First-principles data

Q: What does LDA give for Ge2SbScTe5 [P3m1] (+2% uniaxial strain along [1-100])?
A: The calculated band gap is 0.35 eV.

Q: What does RPBE give for the cesium rhenium chloride Cs2ReCl6 [Fm-3m, no. 225]?
A: The volume is 36.0 Å³/atom.
As measured, Cs2ReCl6 (Fm-3m) has a volume of 29.96 Å³/atom (diffraction).

Task: estimate the mBJ result for the thallium niobium oxide TlNbO4 [Cmmm, no. 65].
Answer: calculated band gap 2.40 eV

Task: estimate the PBE result for CdZn3S2Te2 [Cmm2, no. 35] (+1.5% uniaxial strain along [001]).
Answer: hole mass (harmonic mean over directions) 0.202 m_e, energy relative to the unstrained cell 0.706 meV/atom and uniaxial stress, positive in tension 0.596 GPa